Simulation summary

r2SCAN run on CsAuS (space group No. 63) finished: computed energy gap = 2.18 eV
PET-OMat-S (machine-learned potential) run on anatase (titania), +1% (001) biaxial strain finished: average volume per atom = 11.8 Å3/atom; vs experimental value: unstrained TiO2 (I41/amd): volume 11.36 Å³/atom (diffraction)